First-principles data

rhombohedral ordered Ga0.6Al0.4P0.6As0.4 (space group No. 160) was studied in DFT (PBEsol), where its cell volume per atom equals 21.2 A^3/atom.

Within DFT-LDA, orthorhombic ordered Mo0.75W0.25S2 (space group No. 44) ((010) biaxial strain, ε = +0.5%) (remark: doubtful) is found to have an electron band mass of 0.55 mₑ.

tetragonal RhCu2Al6 (space group No. 139) (at 3 GPa) was studied in PW91, where its calculated band gap equals 0.00 eV.

Within r2SCAN+D3(BJ), orthorhombic AlB7N8 (space group No. 42) is found to have an a-axis lattice constant of 5.172 Å, a b of 12.91 Å, a unit-cell edge length c of 8.958 Å, a ρ_calc of 2.384 g/cm^3, an avg. NN distance r_NN of 1.471 Å and a shortest Al–neighbor distance in the first coordination shell of 1.650 Å.

Within SevenNet-0+D3(BJ) (machine-learned potential), Ga8P5As3 (space group Pm) is found to have a ΔH_f of -0.37 eV/atom.

Within PET-OMat-S (machine-learned potential), L12 NbZn3 (space group No. 221) (remark: without LO-TO splitting) is found to have a highest phonon wavenumber at q = 0 (without LO–TO splitting) of 234 cm⁻¹.

Within PBE+D3(BJ), orthorhombic GeSi2O6 (space group No. 21) ((001) biaxial strain, ε = +0.75%) is found to have a strain energy of 0.450 meV/atom and a ⟨σ_∥⟩ (tension positive) of 0.663 GPa.

Within GW (G0W0 from PBEsol), β-sodium disulfide ((11-20) biaxial strain, ε = +3%) is found to have a calculated minimum vertical band gap of 2.673 eV.

monoclinic ordered LiGa0.5Al0.5O2 (space group No. 12) was studied in rSCAN, where its ΔH_f equals -2.62 eV/atom.

Within r2SCAN meta-GGA, orthorhombic GeZrO4 (space group No. 31) (cell parameters taken from HfZrO4) is found to have a calculated minimum vertical band gap of 1.675 eV.

hexagonal RbAu5 (space group No. 191) was studied in r2SCAN meta-GGA (remark: doubtful), where its unit-cell edge length c equals 4.464 Å. Experimentally, RbAu5 (P6/mmm) has a = 5.76, c = 4.448 Å (diffraction).

Mn2Co4GeSb (space group R-3m) (-3% biaxial strain in the (0001) plane, other dimensions held) was studied in DFT (PBEsol), where its electronic density of states near the Fermi level (within about 0.2 eV) equals 0.657 states/eV per atom, its spin polarization near the Fermi level equals -26.37 % and its maximum spin magnetic moment on a single atom equals 2.958 Bohr magnetons.

Within PET-MAD-S 1.6 (machine-learned potential), monoclinic ordered HfSi0.75Ge0.25 (space group No. 10) is found to have a cell volume per atom of 17.8 A^3/atom.

trigonal Sc2Ge2Te5 (space group No. 164) (+1% axial strain in the [11-20] direction) was studied in rev-vdW-DF2, where its calculated band gap equals 0.64 eV.

orthorhombic B2NSb (space group No. 35) was studied in vdW-DF2, where its calculated band gap equals 0.00 eV.

Within MEAM (force field), trigonal MnFeCo4Ni2 (space group No. 156) ((0001) biaxial strain, ε = -1%) is found to have a cell volume per atom of 11.1 A^3/atom.

Within r2SCAN meta-GGA, trigonal CuIn (space group No. 164) (cell parameters taken from AuIn) (remark: doubtful) is found to have an average Fermi velocity of 8.957 10⁵ m/s.

Within PBE0@PBE, tetragonal PbGeO2 (space group No. 129) is found to have a calculated minimum vertical band gap of 3.112 eV.

Within PBE+D3(BJ), trigonal ordered GaTe0.25Se0.25S0.5 (space group No. 156) (under uniaxial strain of +2% in the [1-100] direction, other dimensions fixed) is found to have a lowest optical-branch frequency at the BZ center (negative for an imaginary mode) of 21.95 cm⁻¹.

Within DFT (PBEsol), an ultrathin sheet of MnBiSbS4 is found to have a maximum spin magnetic moment on a single atom of 4.168 Bohr magnetons.

B4SbAs3 (space group P-43m) was studied in PBE+D3, where its Voigt–Reuss–Hill shear modulus equals 112.4 GPa, its VRH Young's modulus equals 256.5 GPa, its elastic tensor component C11 equals 238.7 GPa, its elastic tensor component C12 equals 59.19 GPa and its elastic tensor component C44 equals 130.7 GPa.

cubic BTO was studied in r2SCAN meta-GGA, where its calculated band gap equals 2.09 eV. Measurements on BaTiO3 (Pm-3m) find a band gap of 3.41 eV (thermal gap from high-temperature equilibrium conductivity (above 600 C), conductivity minimum vs PO2).

Within PET-OMAD-S (machine-learned potential), rhombohedral ordered Sc0.5In0.5N (space group No. 166) ((0001) biaxial strain, ε = -1.2%) is found to have a lowest optical-branch frequency at the BZ center (negative for an imaginary mode) of 145.6 cm⁻¹.

hexagonal La2Y2Si3 (space group No. 187) (at 1.5 GPa) was studied in r2SCAN meta-GGA, where its cell volume per atom equals 30.8 A^3/atom.

Within rVV10, orthorhombic ordered PbTe0.5Se0.5 (space group No. 26) is found to have a highest phonon frequency at q = 0 for the cell used in the calculation of 130.0 cm⁻¹.

hexagonal AuCo2Sn (space group No. 187) (FM) was studied in DFT (PBEsol), where its electronic density of states near the Fermi level (within about 0.4 eV) equals 1.124 states/eV per atom, its spin polarization near the Fermi level equals -57.86 % and its maximum spin magnetic moment on a single atom equals 1.215 Bohr magnetons.

orthorhombic Li3Ag3Sn2 (space group No. 25) ((001) biaxial strain, ε = -4.5%) was studied in r2SCAN meta-GGA, where its electronic density of states near the Fermi level (within about 0.2 eV) equals 0.285 states/eV per atom.

orthorhombic ordered Hf0.25Ti0.75O2 (space group No. 71) ((001) biaxial strain, ε = +3.6%) was studied in DFT (PBE), where its cell volume per atom equals 11.9 A^3/atom.

Within Stillinger-Weber (force field), wurtzite CdTe (space group P63mc) (remark: without LO-TO splitting) is found to have a highest phonon wavenumber at q = 0 (without LO–TO splitting) of 170 cm⁻¹. When CdTe (F-43m) is measured, the highest zone-centre phonon is 141 cm⁻¹ (Raman scattering).

rock-salt tantalum carbide (space group No. 225) (at 10 GPa) was studied in PET-OMAD-S (machine-learned potential) (remark: without LO-TO splitting), where its highest phonon wavenumber at q = 0 (without LO–TO splitting) equals 596 cm⁻¹.

Within GFN1-xTB (tight binding), trigonal In3PAs2 (space group No. 156) (+1% axial strain in the [0001] direction) is found to have a cell volume per atom of 27.6 A^3/atom.

hexagonal Ta2Ga (space group No. 194) was studied in DFT (PBE), where its cell volume per atom equals 17.1 A^3/atom.